Simulation summary

Crystal, Symmetry, System, Functional, Remark, Result, expt.
C4H6O4, P2_1/c, -, HSE06+D3(BJ), -, calculated band gap 5.3 eV, -
In4La3Ge2, C2/m, -, HSE06, -, density of states within about 0.2 eV of the Fermi level 0.302 states/eV per atom; shear modulus (Hill average) 38.75 GPa; Young's modulus (Hill average) 94.90 GPa; Poisson's ratio (Hill average) 0.225; longitudinal speed of sound in a polycrystal 3.997 km/s; transverse speed of sound in a polycrystal 2.381 km/s, -
Ni3Co2Fe3Mn2, P4/mmm, -, PBEsol, without LO-TO splitting, highest zone-center phonon 298 cm-1, -
LaCrO3, R-3c, +1.5% biaxial strain in the (10-10) plane, PBEsol, -, volume 11 Å³/atom, unstrained LaCrO3 (R-3c): volume = 11.79 Å³/atom (diffraction)
TaW2Mo3, I4/mmm, -, r2SCAN, -, formation energy -0.1 eV/atom, -
SnSi4O9, C2, at 3 GPa, r2SCAN, doubtful, electron effective mass 1.42 m_e, -
Mo3NbSe2Te6, P3m1, -, vdW-DF2, -, volume 28 Å³/atom, -
CrKF6, R-3, 120-degree spiral spin configuration, LDA, -, magnetic moment 0.0 μB/atom, -
IrNaS2, P-3m1, -, LDA, -, lowest optical phonon at the zone centre (negative if imaginary) 122.5 cm⁻¹, -
Cs2NaMnH6, P-3m1, -1.5% biaxial strain in the (0001) plane, HSE06, -, largest spin moment on one atom 2.142 μB, -
MoMg3N4, Pmn2_1, (010) in-plane biaxial strain of +1.5%, r2SCAN, -, "energy relative to the unstrained cell 3.402 meV/atom; mean in-plane stress, positive in tension 2.990 GPa", -
tricesium hexafluoroaluminate, I4/mmm, -, rSCAN, doubtful: it includes the strain energy of another functional's geometry, formation energy -3.3 eV/atom, -